Simulation summary

Within PET-OMat-S (machine-learned potential), ScVAlC (space group P-6m2, no. 187) is found to have a ΔH<sub>f</sub> of -0.47 eV atom⁻¹.

TaVNb<sub>2</sub>S<sub>10</sub> (space group Cm, no. 8) was studied in PBEsol, where its volumetric mass density equals 3.796 g cm⁻³, its mean nearest-neighbour distance equals 2.301 Å, its a-axis lattice constant equals 9.590 Å, its unit cell dimension b equals 9.324 Å, its c-axis length equals 7.620 Å and its lattice angle β of the conventional cell equals 108.6 degrees.

Ag<sub>5</sub>Bi<sub>3</sub>Sb<sub>4</sub> (space group Pmm2, no. 25) was studied in PET-MAD-S 1.6 (machine-learned potential), where its wavenumber of the lowest-lying optical phonon at the Brillouin zone centre (negative if imaginary) equals -39.35 1/cm.

rock-salt ZrN (space group Fm-3m, no. 225) was studied in LDA, where its bulk modulus B equals 282 GPa. In the lab, it shows a bulk modulus of 248 GPa.